DFT results

[PBEsol0] ordered Mg₀.₅Zn₀.₅O (space group P4/mmm, no. 123), 1 + 1 superlattice: volume = 9 Å³ per atom
[rev-vdW-DF2] Br2 Ca1 Pb1 Se2 Tl2 (space group R3m, no. 160), 1 + 1 superlattice: volume = 32 Å³ per atom
[HSE06 hybrid DFT] As1 Cd1 P1 Si1 (space group P-4, no. 81), 2 + 2 superlattice: volume = 23 Å³ per atom
[r2SCAN meta-GGA] C1 N1 Zr2 (space group P4/mmm, no. 123), 1 + 1 superlattice: volume = 13 Å³ per atom
[r2SCAN meta-GGA] C4 Hf1 Nb1 Si2 (space group Pm, no. 6), 2 + 2 superlattice: volume = 12 Å³ per atom
[PET-OMAD-S (machine-learned potential)] ordered Ba₀.₅Sr₀.₅Ir (space group Pmc2₁, no. 26): volume = 29 Å³ per atom
[PET-OMat-S (machine-learned potential)] Na2 Rh1 Sb1 Se4 (space group P2₁/m, no. 11), 2 + 2 superlattice: volume = 24 Å³ per atom
[rev-vdW-DF2] Cd2 S1 Se1 Sn2 Te2 (space group Pm, no. 6): volume = 28 Å³ per atom
[HSE06 hybrid DFT] La-Cu-Hg-Au compound LaCuHgAu (space group C2/m, no. 12), 2 + 2 superlattice: volume = 23 Å³ per atom
[PBEsol+D3] AgAu (space group P4/nmm), 4 + 4 superlattice: volume = 17 Å³ per atom
[DFT (PBEsol)] Ge1 Li4 Si1 Te6 (space group Pmm2, no. 25), 1 + 1 superlattice: volume = 29 Å³ per atom
[r2SCAN+rVV10] titanium diselenide (space group R-3m, no. 166): volume = 22 Å³ per atom; vs measured: TiSe2 (P-3m1): volume 21.80 Å³/atom (diffraction)
[SevenNet-l3i5 (machine-learned potential)] Hf2Ti2Te3Se3 (space group Pm), 1 + 1 superlattice: volume = 24 Å³ per atom
[DFT (PBEsol)] BaLa2O2 (space group I4/mmm): volume = 33 Å³ per atom
[BEEF-vdW] TiNbNi2Cu2 (space group P-3m1): volume = 13 Å³ per atom
[HSE06 hybrid DFT] AlB2 (space group P6/mmm): volume = 8 Å³ per atom
[PET-OMAD-S (machine-learned potential)] As1 Cs2 P1 Zn2 (space group P-3m1, no. 164), 2 + 2 superlattice: volume = 29 Å³ per atom
[PET-OMat-S (machine-learned potential)] germanium arsenide (space group I4mm, no. 107): volume = 21 Å³ per atom
[DFT (PBEsol)] yttrium lutetium bismuth oxide (YLuBi₂O₈) (space group C2, no. 5), 1 + 1 superlattice: volume = 13 Å³ per atom
[CHGNet 0.3.0+D3(BJ) (machine-learned potential)] Ge2 Hf1 O8 Ti1 (space group I-4, no. 82), 1 + 1 superlattice: volume = 10 Å³ per atom
[HSE06 hybrid DFT] Ti2SeS (space group P-3m1), 2 + 2 superlattice: volume = 16 Å³ per atom
[MACE-MPA-0 (machine-learned potential)] Cd2 Ni2 Pt2 Ti1 Zr1 (space group P-4m2, no. 115), 1 + 1 superlattice: volume = 16 Å³ per atom
[DFT (PBEsol)] distrontium cuprate (space group Immm, no. 71): volume = 14 Å³ per atom; vs measured: volume 14.54 Å³/atom (diffraction)
[r2SCAN+rVV10] Pb2Sn2TeSSe2 (space group Cm), 1 + 1 superlattice: volume = 29 Å³ per atom
[MACE-MPA-0 (machine-learned potential)] Fe-Co-Ni-Ir compound Fe₂CoNi₂Ir₇ (space group Cmm2, no. 35), 2 + 2 superlattice: volume = 13 Å³ per atom
[DFT (PBEsol)] Co-Cu-Au-Ni compound CoCuAuNi₂ (space group P4mm, no. 99), 1 + 1 superlattice: volume = 12 Å³ per atom
[DFT-LDA] TaSeS (space group P3m1), 3 + 3 superlattice: volume = 19 Å³ per atom
[PET-MAD-S 1.6 (machine-learned potential)] TaNb2Ge2 (space group P4/mbm): volume = 17 Å³ per atom
[DFT (PBEsol)] Ba2NiPtRu2Ge4 (space group P-4m2), 2 + 2 superlattice: volume = 20 Å³ per atom
[r2SCAN-L] In-Sn compound InSn (space group P4/mmm, no. 123), 3 + 3 superlattice: volume = 27 Å³ per atom
[PET-OMat-S (machine-learned potential)] rubidium gallium sulfide (RbGaS₂) (space group Ama2, no. 40): volume = 34 Å³ per atom; vs measured: RbGaS2 (C2/c): volume 26.01 Å³/atom (293 K, diffraction)
[HSE06 hybrid DFT] wurtzite CdS (space group P63mc): volume = 26 Å³ per atom; vs measured: volume 25.12 Å³/atom (diffraction)